formula  space group  system  theory  remark  result  observed
cubic strontium stannate  Pm-3m  -  PBEsol  -  average volume per atom 13.3 Å³ per atom  SrSnO3 (Pnma): volume 13.13 Å³/atom (diffraction)
matlockite-type BaFI  -  +0.8% [100] uniaxial strain  PBEsol  -  c lattice constant 7.836 Å; theoretical density 5.642 g/cm^3; mean nearest-neighbor separation 2.956 Å; shortest bond length from Ba to its first coordination sphere 2.657 Å; longest center-to-vertex distance in the Ba coordination polyhedron 2.674 Å; avg. transverse strain ε_T -0.315 %  BaFI (P4/nmm): density 5.45 g/cm³ (Eu-doped); unstrained BaFI (E0_1 type, P4/nmm): a = 4.66, c = 7.95 Å
ordered Mg0.2Hg0.8S  I-4m2  -  MACE-MPA-0 (machine-learned potential)  -  bulk modulus K 49 GPa  -
In4P3As  Cm  -  PBEsol+D3  doubtful: the gap is so narrow that the bands may be inverted  directional harmonic mean hole mass ⟨1/m_h*⟩⁻¹ 0.076 m_0  -
ReS2Se6W3  P3m1  -  rSCAN  -  calculated energy gap 0.00 eV  -
bulk Janus 3R-MoSSe  -  -1% [11-20] uniaxial strain  GFN1-xTB (tight binding)  doubtful  electron band mass 0.90 m_0  -
GaIn5Sb6  Pm  -  PBE  -  average volume per atom 35.3 Å³ per atom  -
ordered Sn0.5Ge0.5Te  R3m  -  HSE06@PBE  -  calculated lowest direct bandgap 0.811 eV  -
ordered CdS0.5Te0.5  R3m  -  PBEsol  -  wavenumber of the lowest-lying optical phonon at the Brillouin zone centre (negative if imaginary) 34.87 cm^-1  -
cubic perovskite cesium cadmium fluoride  -  -  PBEsol  -  electron band mass 0.39 m_0  -
ZnIn6SnN8  P3m1  on the lattice of ZnIn6GeN8  HSEsol  -  calculated energy gap 0.53 eV  -
Co2Cu3  R-3m  -  r²SCAN  -  electronic density of states near the Fermi level (within about 0.2 eV) 0.553 states/eV per atom; spin polarization near E_F -49.93 %; maximum local spin moment 1.958 μB  -
Ta3Hf2N5  Amm2  -  MACE-MPA-0 (machine-learned potential)  -  VRH shear modulus G 148.7 GPa; Young's modulus (Voigt–Reuss–Hill average) 389.4 GPa; Voigt-Reuss-Hill Poisson ratio ν_VRH 0.309; polycrystalline P-wave velocity 6.124 km s⁻¹; transverse wave speed c_T in a polycrystalline solid 3.217 km s⁻¹; Debye temperature Θ_D from the average sound velocity 478.6 K  -
Co2PtRh  P3m1  -  MACE-MPA-0 (machine-learned potential)  -  wavenumber of the lowest-lying optical phonon at the Brillouin zone centre (negative if imaginary) 36.05 cm^-1  -
Bi2Ni3Sn2  Cm  +1% [100] uniaxial strain  SevenNet-0 (machine-learned potential)  -  average volume per atom 19.8 Å³ per atom  -
titanium dioxide-II  -  -  PBEsol  -  formation energy from the elements -3.15 eV atom⁻¹  TiO2 (phase not stated): formation enthalpy -939.7 kJ/mol, or -3.246 eV/atom (298.15 K)
ordered SnSe0.25Te0.75  P4/mmm  -  LAK  doubtful: it includes the strain energy of another functional's geometry  formation energy from the elements -0.15 eV atom⁻¹  -
ordered W0.5Mo0.5  Cmme  under biaxial strain of +0.75% in the (001) plane  PBEsol  -  length of lattice vector a 3.161 Å; lattice parameter b 4.476 Å; c lattice constant 8.829 Å; theoretical density 14.88 g/cm^3; mean nearest-neighbor separation 2.708 Å; shortest bond length from W to its first coordination sphere 2.714 Å  -
I2N2Pd3Y  Cc  -  PBEsol  -  calculated energy gap 0.00 eV  -
chromium disulfide (CrS2)  I-42d  -  LDA  -  magnetic moment per atom 0.65 μB/atom  -
lutetium monoselenide (LuSe)  Fm-3m  with the lattice vectors of LuS  PBE+D3(BJ)  -  electronic density of states near the Fermi level (within about 0.2 eV) 0.378 states/eV per atom; average band velocity magnitude at E_F 10.52 10⁵ m/s  -
IGZO (InGaZnO4)  R3m  +0.8% [11-20] uniaxial strain  PBE  -  length of lattice vector a 3.359 Å; c lattice constant 26.09 Å; theoretical density 6.099 g/cm^3; mean nearest-neighbor separation 2.011 Å; shortest bond length from In to its first coordination sphere 2.212 Å; longest center-to-vertex distance in the In coordination polyhedron 2.228 Å  InGaZnO4 (R-3m): density 6.1 g/cm³ (single crystal, epitaxial film, X-ray reflectivity)
InKOSe  Pmm2  -2.4% [100] uniaxial strain  PBEsol  -  calculated energy gap 0.00 eV  -
Zr2N2S  P63/mmc  -  PET-MAD-S 1.6 (machine-learned potential)  -  average volume per atom 14.6 Å³ per atom  volume 14.47 Å³/atom (diffraction)
CCrNTi  P4/mmm  -1% [100] uniaxial strain  PBEsol  not the ground state  magnetic moment per atom 0.48 μB/atom  -
ordered InGa0.5Al0.5O3  R3  under biaxial strain of -1.6% in the (0001) plane  WC  -  electron band mass 0.21 m_0  -
AgAl3Cu2  P2/m  -  LDA  -  average volume per atom 13.8 Å³ per atom  -
zinc-blende GaN  F-43m  +1.6% biaxial strain in the (001) plane  PBEsol  -  average volume per atom 11.5 Å³ per atom  unstrained GaN (P63mc): volume 11.52 Å³/atom (diffraction)
CrMoSi2  P2_1  +1.6% (100) biaxial strain, out-of-plane dimension fixed  PBEsol  -  electronic density of states near the Fermi level (within about 0.2 eV) 0.936 states/eV per atom; energy relative to the unstrained structure 10.71 meV per atom; average in-plane stress (σ_xx + σ_yy)/2 (tensile > 0) 7.858 GPa  -
LaLuO6Y2  P3m1  under biaxial strain of -1.5% in the (0001) plane  PW91  doubtful: it includes the strain energy of another functional's geometry  energy relative to the unstrained structure 8.607 meV per atom  -
Ba2InO6Sb  R-3  -  MACE-MPA-0 (machine-learned potential)  -  formation energy from the elements -2.28 eV atom⁻¹  -
manganese(II) chloride (MnCl2)  C2/m  +3% [010]/[100] shear strain  r²SCAN  -  calculated energy gap 2.96 eV  -